AlSbSiSe in P3m1, no. 156
functional: HSE06+D3(BJ)
theoretical minimum direct band gap: 1.726 eV

Pb2RbCsSTe2 in Cm, no. 8, sheared by +3.6% between the [001] and [010] axes
functional: r2SCAN
theoretical minimum direct band gap: 1.548 eV

beta-vanadia in P21/m, no. 11, +2.4% biaxial strain parallel to (001)
functional: DD-r2SCANH
theoretical minimum direct band gap: 3.482 eV
measured: unstrained V2O5 (Pmmn): smallest direct gap 2.3 eV (powder, diffuse reflectance)

ZnCdCa2Se4 in Amm2, no. 38
functional: HSE06
theoretical minimum direct band gap: 2.587 eV